DFT results

V<sub>6</sub>NiSi in #115, superlattice, 2/2 stacking / MACE-MPA-0 (machine-learned potential) / isotropic shear modulus μ (Hill approximation) 80.46 GPa / E<sub>Hill</sub> 207.8 GPa / Poisson's ratio ν<sub>H</sub> in the Hill approximation 0.291 / aggregate compressional wave velocity V<sub>P</sub> 6.504 km/s / polycrystalline shear wave velocity 3.529 km/s / elastic Debye temperature θ<sub>D</sub> 503.7 K
cobalt(II) iodide, 2D sheet, bilayer, 0° twist, I over deeper-lying I / rev-vdW-DF2 / work function φ 4.8 eV
WZ aluminum arsenide / PBE+D3(BJ) / conduction-band effective mass 0.31 m_0 [lab value: AlAs (F-43m): electron mass 0.71 m_e (density-of-states, X minimum)]
BiSbSTe<sub>2</sub>, 2D sheet, parallel-stacked bilayer, Te on top of Te / PBE+D3(BJ) / bilayer binding energy 0.245 J/m2
chalcopyrite silver aluminum sulfide / GGA-PBEsol / atomic volume 21 A^3/atom [lab value: volume 20.80 Å³/atom (diffraction)]
Au2CuPdIn3Sn in Pmm2, 1 + 1 superlattice / r2SCAN+SOC / density of states N(E) averaged over approximately E<sub>F</sub> ± 0.4 eV 0.337 states/eV per atom
Hf<sub>3</sub>ZrSiCN<sub>2</sub> in #6, superlattice, 1/1 stacking / GGA-PBEsol / mean interatomic distance between carbon and its 6 nearest neighbouring atoms 2.368 Å / mean interatomic distance between silicon and its 6 nearest neighbouring atoms 2.509 Å
Pb2Sn2SeSTe2 in P4/mmm, 1:1 superlattice / PET-MAD-S 1.6 (machine-learned potential) / formation enthalpy -0.4 eV atom⁻¹
tungsten disulfide, 2D sheet, double layer, interlayer rotation 180°, S at the W top site / r2SCAN+rVV10+SOC / E<sub>vac</sub> − E<sub>CBM</sub> 4.0 eV
Ga<sub>4</sub>N<sub>2</sub>AsP in #6, superlattice, 1/1 stacking / GGA-PBEsol / mean interatomic distance between phosphorus and its 4 nearest neighbouring atoms 2.314 Å / mean interatomic distance between arsenic and its 4 nearest neighbouring atoms 2.375 Å
Cu2ZnSnS4 in I-4 / PW91 / formation enthalpy -0.5 eV atom⁻¹ [lab value: formation enthalpy -467.6 kJ/mol]
HfWN<sub>2</sub> in #164 / SevenNet-0 (machine-learned potential) / atomic volume 11 A^3/atom
TiMoSe<sub>4</sub> in #187 / rev-vdW-DF2 / mass per unit volume 6.023 g/cm3 / mean distance to the closest neighbouring atom 2.553 Å / a-axis length 3.383 Å / c-axis lattice parameter 12.79 Å / mean interatomic distance between selenium and its 3 nearest neighbouring atoms 2.553 Å
CsK<sub>3</sub>Cd<sub>2</sub>Hg<sub>2</sub>Sb<sub>4</sub> in #6, superlattice, 1/1 stacking / PET-MAD-S 1.6+D3(BJ) (machine-learned potential) / formation enthalpy -0.5 eV atom⁻¹
Al<sub>2</sub>B<sub>2</sub>N<sub>2</sub>AsP in #156, superlattice, 2/2 stacking / GGA-PBEsol / atomic volume 12 A^3/atom
SrNaHg<sub>2</sub> in #225 / r²SCAN / mass per unit volume 7.495 g/cm3 / mean distance to the closest neighbouring atom 3.327 Å / a-axis length 7.683 Å / mean interatomic distance between mercury and its 8 nearest neighbouring atoms 3.327 Å
HfZrC<sub>2</sub> in #12 / WC / calculated VBM–CBM gap 0.0 eV
fct PtFe / EAM (force field) / atomic volume 13 A^3/atom [lab value: volume 13.70 Å³/atom (diffraction)]
LiAgTa<sub>2</sub>O<sub>6</sub> in #155, superlattice, 1/1 stacking / GGA-PBE / hole effective mass (harmonic mean over directions) 1.946 m_0
fcc platinum / LDA (VWN) / density of states N(E) averaged over approximately E<sub>F</sub> ± 0.4 eV 1.490 states/eV per atom / Drude ħω_p (rms average over x, y and z) 8.904 eV / product of resistivity and electron mean free path, averaged over directions 3.438 10⁻¹⁶ Ω m² [lab value: plasma energy 5.1 eV]
cesium hexabromotungstate(IV) in #225 / MACE-MPA-0 (machine-learned potential) / formation enthalpy -1.3 eV atom⁻¹ [lab value: formation enthalpy -1132 kJ/mol (single crystal, 298 K)]
BeBrCl in #50, superlattice, 2/2 stacking / PBE+D3(BJ) / atomic volume 25 A^3/atom
ZrTiSi<sub>2</sub> in #11 / GGA-PBEsol / atomic volume 16 A^3/atom
Al<sub>2</sub>Ga<sub>2</sub>N<sub>2</sub>PAs in #1, superlattice, 2/2 stacking / MACE-MPA-0 (machine-learned potential) / atomic volume 16 A^3/atom